First-principles data

Within PET-MAD-S 1.6+D3(BJ) (machine-learned potential), P2Se in P21/m is found to have a K0 of 28 GPa.
Within GGA-PBEsol, W4Ag in I4/mmm is found to have a stiffness matrix element C33 of 290.3 GPa, a stiffness matrix element C44 of 112.8 GPa, a directionally averaged bare plasma frequency of 3.951 eV, an unscreened plasma energy in the basal plane of 3.786 eV, a bare c-axis plasma frequency ωp,c of 4.262 eV and a product of resistivity and electron mean free path, averaged over directions of 11.45 10⁻¹⁶ Ω m².
InSnRbBr2Cl4 in No. 5 was studied in r²SCAN (remark: doubtful: the cell and its end members may not have kept one structure), where its mixing energy relative to RbSnInCl6 and RbSnInBr6 in the P312 structure equals -2.824 meV per atom.
NbLuMg2O6 in No. 146 was studied in WC (remark: doubtful), where its electron effective mass m* equals 2.10 m_e.
Within AM05, Sc2SiTe in No. 166 ((10-10)-plane biaxial strain: -1%) is found to have a volume per atom of 22.1 A^3/atom.
TaAlBa2O6 in No. 123 was studied in GGA-PBEsol (remark: doubtful), where its electron effective mass m* equals 0.41 m_e.
MnIrCoGe in F-43m (at 9 GPa) was studied in r²SCAN (remark: without LO-TO splitting), where its ω_max(Γ) equals 275 cm-1.
AlB2-type HfB2 was studied in r²SCAN, where its ΔHf equals -1.07 eV per atom. When HfB2 (P6/mmm) is measured, the formation enthalpy is -328.9 kJ/mol (hexagonal, 298 K).
AlGaZn2Ca in No. 44 was studied in GGA-PBEsol, where its K0 equals 67 GPa.
Within LDA, InRhLi2 in No. 216 (same cell size and shape as Li2AgIn) is found to have a DOS within ~0.2 eV of EF of 0.380 states/eV per atom and an avg. Fermi velocity vF of 7.108 10⁵ m/s.
A15 AuTa3 (-0.5% axial strain in the [001] direction) was studied in r²SCAN (remark: without LO-TO splitting), where its ω_max(Γ) equals 225 cm-1.
Within r²SCAN, SnRh2Li in No. 225 is found to have a volume per atom of 14.5 A^3/atom.
Within HSE, Al2NP in R3m (at 2.5 GPa) is found to have a calculated minimum direct band gap of 0.327 eV.
RuIr2CuAl4 in P4mm was studied in MS-PBEl (remark: doubtful: it includes the strain energy of another functional's geometry), where its ΔHf equals -0.78 eV per atom.
Within GGA-PBEsol, MgSeO4 in No. 82 ((001)-plane biaxial strain: -1.5%) is found to have a softest optical mode frequency at q = 0 (negative if unstable) of 94.77 cm-1, a mean electronic dielectric constant ε∞ of 2.215, a directionally averaged long-wavelength refractive index of 1.488 and a signed birefringence (nε − nω) of 0.011.
ZnZr2N in No. 12 was studied in HSE, where its DOS within ~0.4 eV of EF equals 0.362 states/eV per atom.
HgCaI2 in No. 166 ((11-20)-plane biaxial strain: +1.5%) was studied in r²SCAN, where its unit cell dimension c equals 30.49 Å, its density equals 4.618 g/cm^3, its average nearest-neighbor distance equals 3.403 Å, its d_min(Ca–first shell) equals 3.140 Å, its distance from Ca to its farthest first-shell neighbor equals 3.157 Å and its (11-20) out-of-plane strain equals -0.534 %.
Mo2GaInO8 in No. 164 was studied in DSH, where its calculated minimum direct band gap equals 5.185 eV.
Within PET-OMat-S (machine-learned potential), InLa2MgN in No. 123 is found to have a stiffness matrix element C44 of 54.22 GPa, a ν_VRH of 0.241, a longitudinal acoustic velocity (polycrystalline average) of 4.465 km/s, a transverse acoustic velocity vT in polycrystalline form of 2.609 km/s and an elastic Debye temperature θD of 298.1 K.
Within GGA-PBEsol, Mo2WTaP4 in No. 25 is found to have a volume per atom of 14.5 A^3/atom.
Within HSE06+D3, VYS4 in No. 2 is found to have a volume per atom of 25.0 A^3/atom.
Within r2SCAN+rVV10, MnCuYGe2 in No. 119 is found to have a net magnetic moment μ of 0.74 μ_B/atom.
Cu2Sb in No. 194 was studied in LDA, where its volume per atom equals 15.9 A^3/atom. Experiment gives Cu2Sb (P4/nmm) a volume of 16.28 Å³/atom (diffraction).
Within r2SCAN+D3(BJ), Hf2Se3Te in No. 8 (remark: without LO-TO splitting) is found to have an ω_max(Γ) of 214 cm-1.